Computed values

- rhombohedral AlGaPSb(11-20) slab (R3m), t_film = 6.2 Å: PBE ionization potential 4.86 eV
- trigonal AlCu2InO4(10-10) slab (P-3m1), t_film = 5.4 Å: PBE+U+D3(BJ) ionization potential 5.27 eV
- rutile (O2Ti), (110) surface, t_film = 13.0 Å: PBE ionization potential 7.32 eV [experiment: ionisation energy = 8.2 eV ((110) face)]
- rutile SnO2 (P42/mnm), (001) surface, 8.0 Å film: PBEsol ionization potential 6.46 eV [experiment: SnO2 (rutile, P42/mnm): ionisation energy = 8.5 eV]
- trigonal CdPbSnTe3(11-20) slab (P3m1), t_film = 4.4 Å: AM05 ionization potential 4.82 eV
- rhombohedral SSeW (R3m), free-standing 2D crystal, 3-layer: WC (remark: doubtful) ionization potential 4.06 eV
- monoclinic Pb6S3SeTe2(100) slab (C2/m), t_film = 19.8 Å: r2SCAN ionization potential 4.72 eV
- monoclinic ordered Sn0.5Ge0.5S(010) slab (Cm), t_film = 5.8 Å: PBEsol ionization potential 4.33 eV